Calculated properties

Compound, Space group, Method, Result, experiment
WZnPb₂O₆, "R3, No. 146", r2SCAN, mean atomic volume 13 Å³/atom, -
GaNaI₃Br, "P2₁2₁2₁, No. 19", r2SCAN+rVV10, net spin moment 0.0 μ_B/atom, -
švenekite (CaH₄As₂O₈), -, r2SCAN, net spin moment 0.0 μ_B/atom, -
Ca₃GeN, "Pnma, No. 62", r2SCAN+rVV10, mean atomic volume 22 Å³/atom, Ca3GeN (Pm-3m): volume 21.53 Å³/atom (diffraction)
TaInPb₂O₆, "R3, No. 146", r2SCAN, r2SCAN electronic dielectric constant 5.58, -
RbI₂Cl, "R3m, No. 160", r2SCAN+rVV10, mean atomic volume 38 Å³/atom, -
SnAl₄S₄, "Pa3̄, No. 205", r2SCAN, εs 9, -
Ga₃K₂Se₄, "P6̄m2, No. 187", r2SCAN+rVV10, net spin moment 0.0 μ_B/atom, -
Zr₂N₂Se, "P6₃/mmc, No. 194", r2SCAN, density 6.27 g/cm3; energy relative to the most stable decomposition products -155 meV/atom; cohesion energy 6.59 eV atom⁻¹, -
Zr2VO5(PO4), Aem2, "r2SCAN, of the electrons alone, at long wavelengths", refractive index 1.932; optical birefringence 0.183, -
TiHfSi, "I4/mmm, No. 139", r2SCAN, formation energy from the elements -0.8 eV atom⁻¹, -
Li2BaTiO4, I-42m, r2SCAN, mean atomic volume 13 Å³/atom, -